DFT results

Task: estimate the PET-OMat-S (machine-learned potential) result for Y5Ti3N8 (space group R-3m, rhombohedral) (-1.6% [1-100] uniaxial strain).
Answer: strain-induced change in total energy 3.136 meV atom⁻¹ and σ_uniaxial (tensile > 0) -4.996 GPa

Task: estimate the TPSS result for Mg4Sn3GeAs8 (space group P1, triclinic).
Answer: direction-averaged hole mass m_h (harmonic mean) 0.207 m_e

Task: estimate the EAM (force field) result for Ta4Pd (space group I4/m).
Answer: mean atomic volume 17.9 A^3/atom

Q: What does rVV10 give for In2CS (space group P-4m2, tetragonal)?
A: The direction-averaged hole mass m_h (harmonic mean) is 0.118 m_e.

Task: estimate the DFT-r2SCAN result for Bi2YS4Cl (space group C2/m, monoclinic) (in the Bi2InS4Cl lattice).
Answer: direction-averaged hole mass m_h (harmonic mean) 0.787 m_e, Voigt–Reuss–Hill shear modulus 17.33 GPa, E_VRH 43.75 GPa, ν (Hill average) 0.262 and longitudinal sound velocity v_l (polycrystalline) 3.055 km/s

Task: estimate the DFT-HSE06 result for Pd3Al (space group P63/mmc, hexagonal).
Answer: mean atomic volume 14.6 A^3/atom

Q: What does rev-vdW-DF2 give for ordered Ge0.875Si0.125C (space group R3m, rhombohedral) (P = 1 GPa)?
A: The electronic density of states near the Fermi level (within about 0.4 eV) is 0.162 states/eV per atom.

Task: estimate the MVS result for PbCa2CuSi2O8 (space group P-3m1) (on the lattice of BaCa2CuSi2O8).
Answer: electronic density of states near the Fermi level (within about 0.4 eV) 0.184 states/eV per atom, spin polarisation near the Fermi level -99.97 % and maximum spin magnetic moment on a single atom 0.755 μB

In experiments on BiFeO3 (perovskite), the saturation moment per atom is 0.01 μB (in a saturating field, 5 K, weak ferromagnetism of canted antiferromagnet, epitaxial film, SQUID magnetometry).
Q: What does mTASK give for rhombohedral BiFeO3 (space group R3c) (+1% biaxial strain in the (11-20) plane)?
A: The total magnetic moment per atom is 0.00 μB per atom.

Measurements on unstrained Ag6Ge2O7 (P21) find a volume of 14.50 Å³/atom (diffraction).
Task: estimate the DFT-HSE06 result for Ag6Ge2O7 (space group P21) (+1% uniaxial strain along [001]).
Answer: mean atomic volume 15.1 A^3/atom

Task: estimate the N12-SX result for TlPbBr3 (space group I4/mcm, tetragonal).
Answer: calculated E_g 2.70 eV

Task: estimate the DFT-HSE06 result for Au6Sn2Bi3Sb (space group Amm2, orthorhombic) (+1.6% [001] uniaxial strain).
Answer: calculated E_g 0.00 eV

Q: What does DFT-r2SCAN give for Pb3CdSe2Te2 (space group R-3m, rhombohedral)?
A: The CBM effective mass is 0.17 m_e.

Task: estimate the r2SCAN+rVV10 result for FeSi4O4 (space group Cmmm, orthorhombic).
Answer: crystallographic density D_x 3.679 g cm⁻³, mean nearest-neighbour (NN) spacing 1.788 Å, lattice parameter along the a axis 6.950 Å, unit-cell edge length b 10.96 Å, c-axis length 2.753 Å and average first-shell bond length around the Si site 1.742 Å

Q: What does DFT-r2SCAN give for AgAuIn4 (space group Amm2, orthorhombic) (remark: doubtful: the cells may differ in a second way, such as a distortion that only some of them made, so their differences needn't come from the stated change)?
A: The relative energy E_rel (reference: P-6m2 ordering) is -7.161 meV atom⁻¹.

Task: estimate the DFT-PBEsol result for RbAgC2 (space group P42/mmc, tetragonal).
Answer: CBM effective mass 0.40 m_e

Q: What does DFT-PBEsol give for Au2CuSnTe4 (space group I-42m, tetragonal)?
A: The bulk modulus B is 58 GPa.

Q: What does r2SCAN+D3(BJ) give for C7H5NO5 (space group P-1, triclinic) (remark: doubtful)?
A: The CBM effective mass is 3.51 m_e.

Task: estimate the DFT-r2SCAN result for InAl4BP6 (space group Cm, monoclinic).
Answer: median energy of optical transitions 5.120 eV

Q: What does DFT-r2SCAN give for NbV4Au5 (space group P4/mmm, tetragonal)?
A: The crystallographic density D_x is 13.60 g cm⁻³, the mean nearest-neighbour (NN) spacing is 2.764 Å, the lattice parameter along the a axis is 2.764 Å, the c-axis length is 20.48 Å and the mean Au-site bond distance (CN = 12) is 2.809 Å.

Task: estimate the DFT-PBEsol result for Co4Ru3Al (space group Cm, monoclinic) (in the Co4Cu3Al lattice).
Answer: reflectance (589 nm) 74.10 %, index of refraction n for 589 nm light 3.032, k at 589 nm 5.529, index of refraction n for 193 nm light 1.175 and k at 193 nm 2.172

Q: What does LAK give for Bi2RuFeO6 (space group Cm, monoclinic)?
A: The electronic density of states near the Fermi level (within about 0.2 eV) is 0.218 states/eV per atom, the spin polarisation near the Fermi level is -99.94 % and the maximum spin magnetic moment on a single atom is 4.110 μB.

Task: estimate the PBEsol+DMFT result for BaPbTaNbO6 (space group F-43m, cubic).
Answer: highest long-lived on-site d-electron moment in the paramagnetic (PM) phase 0.400 μB, max. d-shell μ_inst 1.580 μB and quasiparticle mass enhancement factor m*/m_b 1.256

Task: estimate the rev-vdW-DF2 result for SbInPAs (space group R3m) (remark: doubtful: the cells may differ in a second way, such as a distortion that only some of them made, so their differences needn't come from the stated change).
Answer: mean atomic volume 30.4 A^3/atom